Crystal, Space group, System, Functional, Remark, Average volume per atom [Å³/atom], measured
Y₃Ga₂Al₂N₇, "R3m, No. 160", -, GGA-PBEsol, -, 11, -
Sn₅Si₃Ge₂, "Cm, No. 8", -, r²SCAN, -, 28, -
TaTi3C2Ge2, Pmm2, +1.6% uniaxial strain along [001], r²SCAN, -, 14, -
B1 CdTe, -, -, AM05, -, 27, CdTe (F-43m): volume = 34.01 Å³/atom (diffraction)
Y3Sc3Al2N8, R3m, -, GGA-PBEsol, -, 12, -
galena (PbS), -, -, GGA-PBEsol, -, 26, "volume = 25.86 Å³/atom (120 K, diffraction)"
Cr2MoVN4, P-6m2, -, MACE-MPA-0 (machine-learned potential), -, 9, -
Al2IBr, C2/m, -, PET-OMAD-S+D3(BJ) (machine-learned potential), -, 33, -
LaAlF6, Fm-3m, -1% uniaxial strain along [110], AM05, -, 18, -
AgAuCl4, C2/m, -, PET-MAD-S 1.6+D3(BJ) (machine-learned potential), -, 26, AgAuCl4 (C2/c): volume = 24.88 Å³/atom (diffraction)
Hf₂CrMn, "Fm3̄m, No. 225", -, GGA-PBEsol, -, 16, -
YBO₂Se, "Cmc2₁, No. 36", +1.2% strain applied along the [010] axis, AM05, -, 19, -
La₄RuZn₃, "Pmm2, No. 25", -, HSEsol, -, 26, -
Pb₄Sn₃S₆Se, "Cm, No. 8", +1% strain applied along the [010] axis, HSE, -, 26, -
NaLiSc₂S₄, "P3m1, No. 156", under biaxial strain of -4.5% in the (0001) plane, HSE, -, 18, -
ScIrPdB2, I-4m2, -, r²SCAN, -, 12, -
Rh5Pd, P-3m1, -, PET-OMat-S (machine-learned potential), -, 14, -
FeCu₂, "P2₁/m, No. 11", -, MACE-MPA-0 (machine-learned potential), not the ground state, 12, -
TlAgMnSnCl₆, "R3, No. 146", -, LDA, -, 24, -
Sc₂S₂Se, "R3m, No. 160", -, vdW-DF, -, 24, -
NiCo₂Sn₂, "Pmma, No. 51", -, GGA-PBEsol, -, 15, -
CdSbI, "P2₁/m, No. 11", -, r2SCAN+D3(BJ), doubtful, 39, -
Mn₁₆PbGe, "C2/m, No. 12", -, HSEsol, -, 11, -
Ni₅GeSi, "P4/mmm, No. 123", -, r²SCAN, -, 11, -